Simulation summary

With AM05, we obtain for PbAl2TiO6 (I-42m) (at 10 gigapascals) an electron effective mass m* of 1.37 mₑ.
With PBEsol, we obtain for PdFe (P4/mmm) a mass density of 10.32 g/cm^3, a mean NN distance of 2.532 Å, a length of lattice vector a of 2.818 Å, a lattice parameter c of 9.861 Å and a ⟨d⟩ from the Pd site to its 12 NNs of 2.740 Å.
With PBE, we obtain for PtNiSi2 (Pmc21) (+0.8% biaxial strain in the (010) plane) a volume per atom of 13.9 Å^3/atom.
With PBE, we obtain for InGaPSb (Pmm2) (lattice fixed to that of InGaAsSb) (remark: without LO-TO splitting) an ω_max(Γ) of 268 cm^-1.
With PBEsol, we obtain for β-iron monoboride (Pnma) a magnetic moment of 0.56 μ_B/atom. In experiments on FeB (Pnma), the saturation moment per atom is 0.56 μB (FeB type, bulk magnetic measurements).
With PBE+D3(BJ), we obtain for InGaSeTe (P-6m2) (remark: doubtful: the gap is so narrow that the bands may be inverted) a directionally averaged hole effective mass (harmonic mean) of 0.090 mₑ.
With MACE-MPA-0+D3(BJ) (machine-learned potential), we obtain for Al2TaNbO8 (Cm) a volume per atom of 12.1 Å^3/atom.
Calculations on 4H-silicon carbide (P63mc) with LDA yield a structural energy difference relative to the R3m form of -0.44 meV atom⁻¹.
Calculations on CsK2ScV2O8 (P-3m1) (-3% uniaxial strain along [11-20]) with PBE yield an elastic strain energy of 5.345 meV atom⁻¹ and a uniaxial normal stress (compression negative) of -3.288 GPa.
With PET-OMat-S (machine-learned potential), we obtain for CaMoTe2Cl (I-4m2) (remark: doubtful: it relaxed to a cell whose proportions differ from the given one's by over 8%) a compression modulus of 28 GPa.
With PBEsol, we obtain for cobalt aluminide (CoAl) (P63/mmc) (magnetic moments reversed on every other (11-20) plane) a density of states within about 0.4 eV of the Fermi energy of 0.992 states/eV per atom, a largest local magnetic moment (spin contribution) of 0.000 μB and an E − E(FM start) of 7.00 meV per Co atom.
Calculations on Ga4AsSb3 (Fmm2) (Amm2 ordering, 50% unlike pairs) with r²SCAN yield a mass density of 5.490 g/cm^3, a mean NN distance of 2.545 Å, a length of lattice vector a of 8.512 Å, a cell length b of 8.519 Å and a lattice parameter c of 12.00 Å.
With PBE+U, we obtain for Sr2HoMn3O7 (Pmmm) a ΔE_f of -2.67 eV per atom.
With PBEsol, we obtain for Na4SSe (P4/mmm) (-1% biaxial strain in the (001) plane) an electron effective mass m* of 0.25 mₑ.
With PET-OMat-S (machine-learned potential), we obtain for Ni4Cd3Ge3 (P2/m) a lowest optical phonon frequency at Γ (imaginary shown as negative) of 58.58 cm^-1.
With PBE, we obtain for Sc3Cr2Si3 (Cmcm) a magnetic moment of 0.48 μ_B/atom.
Calculations on IrPtGe2 (Pmn21) with PET-OMat-S (machine-learned potential) yield a volume per atom of 16.4 Å^3/atom.
With LDA, we obtain for L10 PtZn (P4/mmm) (+2% biaxial strain in the (001) plane, other dimensions held) (remark: without LO-TO splitting) an ω_max(Γ) of 191 cm^-1.
With r2SCAN+rVV10, we obtain for gamma′-TiNi3 a volume per atom of 11.3 Å^3/atom. Experiment gives TiNi3 (P63/mmc) a volume of 11.67 Å³/atom (diffraction).
Calculations on Hf4TiS2Se8 (P3m1) with r2SCAN+D3(BJ) yield a length of lattice vector a of 3.690 Å, a lattice parameter c of 30.51 Å, a mass density of 6.729 g/cm^3 and a mean NN distance of 2.619 Å.
Calculations on Na4AsBr (I4/mmm) (-3% (001) biaxial strain) with PBE yield an elastic strain energy of 8.598 meV atom⁻¹ and a mean in-plane stress σ_∥ (positive = tensile) of -1.428 GPa.
With HSE03, we obtain for SnPb2Si3Ge6 (P31m) (biaxially strained by -2.4% in the (0001) plane, cell otherwise fixed) a calculated E_gap of 0.00 eV.
Calculations on LaGdH6 (R-3m) with PET-OMat-S (machine-learned potential) yield a Hill shear modulus of 35.28 GPa, an E_VRH of 91.74 GPa, an elastic stiffness constant C11 of 163.7 GPa, an elastic stiffness constant C12 of 43.77 GPa, an elastic stiffness constant C13 of 20.77 GPa and an elastic stiffness constant C33 of 190.3 GPa.
With PBEsol, we obtain for Pb2ZrRuO6 (P4/mmm) (remark: doubtful) a largest local magnetic moment (spin contribution) of 0.758 μB.
With PBE, we obtain for SnSi3Ge4 (Amm2) (-1% (010) biaxial strain) a longest center-to-vertex distance in the Ge coordination polyhedron of 2.606 Å and an ε_zz (z normal to the (010) plane) of 0.515 %.
Calculations on a two-dimensional (2D) nanosheet of antimony telluride (Sb2Te3) with PBEsol (remark: without LO-TO splitting) yield an ω_max(Γ) of 179 cm^-1.
Calculations on V2N (P42/mnm) with GFN1-xTB (tight binding) (remark: without LO-TO splitting) yield an ω_max(Γ) of 486 cm^-1.
With rVV10, we obtain for Ge2As2Te5 (P-3m1) (P-3m1 ordering, 43% unlike pairs) a ΔE_f of -0.04 eV per atom.
With r²SCAN, we obtain for PdAu6Cu2Sn3 (P-3m1) (at 6 gigapascals) a volume per atom of 17.0 Å^3/atom.
With MACE-MPA-0+D3(BJ) (machine-learned potential), we obtain for SnSrTi2O6 (Fm-3m) a lowest optical phonon frequency at Γ (imaginary shown as negative) of -154.4 cm^-1.
Calculations on rock-salt TiC (Fm-3m) (at 2.5 GPa) with GFN1-xTB (tight binding) yield a volume per atom of 9.7 Å^3/atom. When TiC (Fm-3m) at ambient pressure is measured, the volume is 10.13 Å³/atom (diffraction).
Calculations on beta-quartz silica (biaxially strained by +2% in the (10-10) plane, cell otherwise fixed) with PBEsol (remark: doubtful) yield a directionally averaged hole effective mass (harmonic mean) of 2.742 mₑ.